{"compound": "GaIn6Sb2As5", "space_group": "#160", "method": "PET-OMAD-S (machine-learned potential)", "remark": "without LO-TO splitting", "ω_max(Γ) [cm-1]": 237}
{"compound": "Al3Li2NiY3", "space_group": "#189", "method": "MACE-MPA-0 (machine-learned potential)", "remark": "without LO-TO splitting", "ω_max(Γ) [cm-1]": 356}
{"compound": "rock-salt HfN", "space_group": "Fm-3m", "system": "+1.8% shear strain between [110] and [001]", "method": "PBEsol", "remark": "without LO-TO splitting", "ω_max(Γ) [cm-1]": 504}
{"compound": "kesterite SnZnCu2Se4", "system": "P = 6 GPa", "method": "r2SCAN", "remark": "without LO-TO splitting", "ω_max(Γ) [cm-1]": 252, "experiment": "SnZnCu2Se4 (I-4) at ambient pressure: highest zone-centre phonon 236 cm⁻¹ (powder, Raman)"}
{"compound": "Pd4Ca2SiGeAs2", "space_group": "#38", "method": "SevenNet-0 (machine-learned potential)", "remark": "without LO-TO splitting", "ω_max(Γ) [cm-1]": 317}
{"compound": "KGaGeS4", "space_group": "I-4", "system": "on the lattice of KGaSnS4", "method": "r²SCAN+D3(BJ)", "remark": "without LO-TO splitting", "ω_max(Γ) [cm-1]": 377}
{"compound": "AuK3O2", "space_group": "#72", "method": "LDA", "remark": "without LO-TO splitting", "ω_max(Γ) [cm-1]": 513}
{"compound": "Bi2S2Se", "space_group": "#71", "method": "r2SCAN", "remark": "without LO-TO splitting", "ω_max(Γ) [cm-1]": 215}